Q: What does Stillinger-Weber (force field) give for CdZn3SeTe3 (space group Pmm2)?
A: The bulk modulus is 54 GPa.

Q: What does DFT-PBE give for NiHf3Si4 (space group Pm)?
A: The volume is 16.4 Å³ per atom.

Task: estimate the PET-OMat-S (machine-learned potential) result for CsNaCd8Bi6 (space group Pmmm).
Answer: volume 33.7 Å³ per atom

Q: What does PBE+D3 give for CdS (space group P63mc)?
A: The hole mass (harmonic mean over directions) is 0.314 m_e.
Measurements on CdS (wurtzite, P63mc) find a hole mass of 0.8 m_e.

Q: What does PET-MAD-S 1.6 (machine-learned potential) give for In2AlP3 (space group P3m1)?
A: The volume is 23.9 Å³ per atom.

Task: estimate the GW (G₀W₀@PBE) result for AlInSb2 (space group R3m).
Answer: calculated smallest direct gap 0.787 eV

Task: estimate the DFT-HSE06 result for MoSSe (space group P-6m2) ((0001) biaxial strain, ε = +0.8%).
Answer: calculated band gap 0.87 eV
As measured, MoSSe (P3m1) has an optical gap of 1.68 eV (film, 1 layer, photoluminescence).

Q: What does DFT-PBEsol give for In2Sc2YN5 (space group R3m)?
A: The calculated smallest direct gap is 1.657 eV.